{"compound": "MgCu2O4", "space_group": "Pmna, orthorhombic", "method": "hybrid DFT (HSE06)", "computed minimum direct band gap [eV]": 2.452}
{"compound": "LaNiBi", "space_group": "F-43m, cubic", "method": "DFT (r2SCAN)", "a-axis length [Å]": 6.705, "volumetric mass density [g cm⁻³]": 8.958, "nearest-neighbor distance averaged over all atoms [Å]": 2.903, "average distance d_avg from Ni to the 8 nearest atoms [Å]": 2.903}
{"compound": "Hg3As2I2", "space_group": "C2/m, monoclinic", "system": "under 3 GPa", "method": "MACE-MPA-0+D3(BJ) (machine-learned potential)", "lowest zone-center optical phonon frequency (negative if imaginary) [cm-1]": 30.15}
{"compound": "NaLi2BiI6", "space_group": "R3", "system": "-1.5% biaxial strain in the (0001) plane", "method": "DFT (r2SCAN)", "computed minimum direct band gap [eV]": 3.090}
{"compound": "BaSrCdAs2", "space_group": "Cmc21, orthorhombic", "system": "-2% (001) biaxial strain", "method": "PET-OMat-S (machine-learned potential)", "remark": "without LO-TO splitting", "ω_max(Γ) [cm-1]": 173}
{"compound": "Zr5Li", "space_group": "P4/mmm, tetragonal", "method": "hybrid DFT (HSE06)", "elastic modulus C33 [GPa]": 56.42, "elastic modulus C44 [GPa]": 47.14, "Voigt-Reuss-Hill Poisson ratio ν_VRH": 0.257, "speed of sound (longitudinal, polycrystalline) [km s⁻¹]": 4.262, "speed of sound (shear waves, polycrystal) [km s⁻¹]": 2.439, "θD from elastic constants [K]": 285.9}
{"compound": "BaSrPt", "space_group": "I4mm, tetragonal", "method": "PET-MAD-S 1.6 (machine-learned potential)", "remark": "without LO-TO splitting", "ω_max(Γ) [cm-1]": 135}
{"compound": "ScTl2InCl6", "space_group": "R3", "method": "hybrid DFT (HSE06)", "computed minimum direct band gap [eV]": 4.054}
{"compound": "CaCdLaAg", "space_group": "P4mm, tetragonal", "method": "PET-OMat-S (machine-learned potential)", "V/N [Å3/atom]": 28.4}
{"compound": "Zr2As", "space_group": "P4/nmm, tetragonal", "method": "DFT (PBEsol)", "remark": "without LO-TO splitting", "ω_max(Γ) [cm-1]": 297}
{"compound": "GaSe (gallium(II) selenide)", "space_group": "P63/mmc, hexagonal", "system": "cell parameters taken from GaS", "experiment": "unstrained GaSe (P63/mmc): band gap 2.0 eV", "method": "PBE0", "computed band gap [eV]": 2.39}
{"compound": "InGa6P4Sb3", "space_group": "Cm, monoclinic", "method": "DFT (PBEsol)", "V/N [Å3/atom]": 24.1}
{"compound": "Zr2TiC3", "space_group": "Immm, orthorhombic", "method": "r2SCAN+D3(BJ)-ATM", "DOS near EF (about ±0.2 eV) [states/eV per atom]": 0.134, "orientationally averaged unscreened plasma frequency [eV]": 3.314, "directionally averaged resistivity–mean free path product [10⁻¹⁶ Ω m²]": 29.66}
{"compound": "Al3N2P", "space_group": "I-4m2, tetragonal", "method": "DFT (r2SCAN)", "remark": "without LO-TO splitting", "ω_max(Γ) [cm-1]": 676}
{"compound": "BaInSnH", "space_group": "P3m1", "method": "mTASK", "hole conductivity effective mass (directional harmonic mean) [m₀]": 0.080}
{"compound": "Li3SbS4 (lithium tetrathioantimonate)", "space_group": "P-43m, cubic", "method": "optB88-vdW", "computed band gap [eV]": 0.81}
{"compound": "Ga3AlP2Sb2", "space_group": "P3m1, trigonal", "method": "WC", "remark": "doubtful: it includes the strain energy of another functional's geometry", "formation energy from the elements [eV atom⁻¹]": -0.18}
{"compound": "CaHfCu2", "space_group": "P4/mmm, tetragonal", "method": "WC", "DOS near EF (about ±0.2 eV) [states/eV per atom]": 0.799, "mean Fermi velocity ⟨vF⟩ [10⁵ m/s]": 3.170}
{"compound": "MnSiO3 (manganese(II) metasilicate)", "space_group": "Pmma, orthorhombic", "system": "cell parameters taken from CuSiO3", "method": "TASK", "maximum site-projected spin moment [Bohr magnetons]": 4.590}
{"compound": "Ca5VO6", "space_group": "C2/m, monoclinic", "system": "under uniaxial strain of +2% in the [010] direction", "method": "PBEsol+DMFT", "remark": "not the ground state", "maximum dynamically screened moment of a d shell in the paramagnetic state [Bohr magnetons]": 2.939, "maximum short-time (τ = 0) d-shell moment [Bohr magnetons]": 3.006}
{"compound": "AgIn3P2Se2", "space_group": "P-4m2", "method": "MACE-MPA-0 (machine-learned potential)", "elastic modulus C44 [GPa]": 21.13, "Voigt-Reuss-Hill Poisson ratio ν_VRH": 0.346, "speed of sound (longitudinal, polycrystalline) [km s⁻¹]": 3.837, "speed of sound (shear waves, polycrystal) [km s⁻¹]": 1.861, "θD from elastic constants [K]": 205.5}
{"compound": "Ba2MgS2I2", "space_group": "I4/mmm, tetragonal", "method": "DFT (r2SCAN)", "formation energy from the elements [eV atom⁻¹]": -2.15}
{"compound": "BSe (boron monoselenide)", "space_group": "Fm-3m, cubic", "method": "hybrid DFT (HSE06)", "DOS near EF (about ±0.2 eV) [states/eV per atom]": 0.224, "mean Fermi velocity ⟨vF⟩ [10⁵ m/s]": 16.82}
{"compound": "Ba2AuAlO4", "space_group": "P4/mmm, tetragonal", "method": "SCAN", "remark": "doubtful", "hole conductivity effective mass (directional harmonic mean) [m₀]": 1.376}